Simulation summary

Formula	Space group	System	experimental value	Theory	Remark	Result
ZrHf7C3N5	P3m1, no. 156	oxygen incorporated on the nitrogen sublattice (site 1 of 5), dopant: O, 20%	-	r2SCAN	-	N(E) within ~0.4 eV of EF 0.251 states/eV per atom
LaPtAuSi2	-	(100) film, about 11 Å thick (on the ordered crystal's own axes), with Cu for the outermost Au	-	r2SCAN	-	N(E) within ~0.2 eV of EF 0.482 states/eV per atom
Ba2ZnAs2	C2/c	Ga substituting for Zn, 1 in 6	-	PBEsol	doubtful	total spin moment per cell 0.024 μ_B; maximum local spin moment 0.000 μ_B
CaMgGa2	Fm-3m	Zn substituting for Mg, 1 in 8	-	PET-OMat-S (machine-learned potential)	-	ΔE_sub 0.4 eV
Cu2GeS3	Imm2, no. 44	antimony incorporated on the sulfur sublattice (next to 3 Cu and 1 Ge), 1/15 substitution	-	PBEsol	-	ΔE_sub 1.9 eV
Ag4Cu5	Cm	-	-	HSEsol	-	N(E) within ~0.4 eV of EF 0.235 states/eV per atom
AlCrZrC	P-6m2, no. 187	(11-20) face, d_slab = 4.6 Å	-	PBEsol	-	mean nearest-neighbor separation 2.184 Å; distance between the top and bottom atomic planes of the slab 3.301 Å; smallest interatomic separation 1.914 Å
AlCo7	Fm-3m, no. 225	neutral boron interstitial, supercell of 32 atoms	-	PBEsol+DMFT	-	maximum long-time d-shell magnetic moment in the paramagnetic phase 0.676 μ_B; largest equal-time local magnetic moment of any d shell 1.615 μ_B
Ag11NaSb4O16	P2, no. 3	-	-	SevenNet-0 (machine-learned potential)	-	heat of formation -0.8 eV atom⁻¹
ordered Al2Ge0.5Si0.5O5	Amm2, no. 38	-	-	HSE06	-	calculated maximum bandgap in the neighbourhood of the Fermi energy 6.404 eV; calculated gap between the highest occupied and lowest unoccupied levels 6.404 eV
ordered In0.875Al0.125P0.5As0.5	Cm, no. 8	selenium incorporated on the phosphorus sublattice (site 2 of 4), 1/12 substitution	-	vdW-DF3-opt1	doubtful: it includes the strain energy of another functional's geometry	ΔE_sub -0.1 eV
InLa3O6	Cmc2_1, no. 36	lead incorporated on the indium sublattice, 1/4 substitution	-	r2SCAN	-	total spin moment per cell 1 μ_B; maximum local spin moment 0.280 μ_B
antiperovskite SnBa3O	Pm-3m, no. 221	tellurium incorporated on the tin sublattice, 1/7 substitution	-	PET-OMat-S (machine-learned potential)	-	ΔE_sub -1.1 eV
ZrCoPt2	I4/mmm	(100) surface, 5.8 Å film	-	r2SCAN	-	surface energy 2.3 J/m2
Co3MoTi4	P4/mmm, no. 123	hafnium incorporated on the titanium sublattice (next to 4 Co, 4 Mo and 6 Ti), 1/16 substitution	-	r2SCAN	-	ΔE_sub 0.4 eV
Pd5Co	R32, no. 155	ruthenium incorporated on the cobalt sublattice, 1/4 substitution	-	HSE06	doubtful: it includes the strain energy of another functional's geometry	ΔE_sub 1.0 eV
ZnCrZr2	P4/mmm, no. 123	(110) face, d_slab = 11.5 Å	-	r2SCAN	-	mean nearest-neighbor separation 2.788 Å; distance between the top and bottom atomic planes of the slab 9.522 Å; smallest interatomic separation 2.708 Å
rock-salt CdS	-	-	CdS (F-43m): volume = 24.81 Å³/atom (diffraction)	SCAN+rVV10	-	mean atomic volume 20 Å^3/atom
GaRh2YSi	P4/nmm, no. 129	(100) face, d_slab = 4.1 Å	-	PBEsol+DMFT	-	calculated bandgap 0.0 eV
Sr4SnS5	I4/m	-	-	PBEsol	-	mean atomic volume 26 Å^3/atom
Gd2O2Te	I4/mmm	-	-	PBEsol+SOC	-	magnetic moment per atom 2.8 μ_B/atom
Ni5Fe	P2/m, no. 10	-	-	PBEsol	-	magnetic moment per atom 1.0 μ_B/atom
ordered TaTe1.25S0.75	Pm, no. 6	-	-	OFR2	doubtful: it includes the strain energy of another functional's geometry	mixing energy relative to TaS2 and TaTe2 in the R3m structure 6.673 meV/atom
LaTa2Ru3	P4/mmm	(110) surface, 8.9 Å film	-	r2SCAN	-	surface energy 2.0 J/m2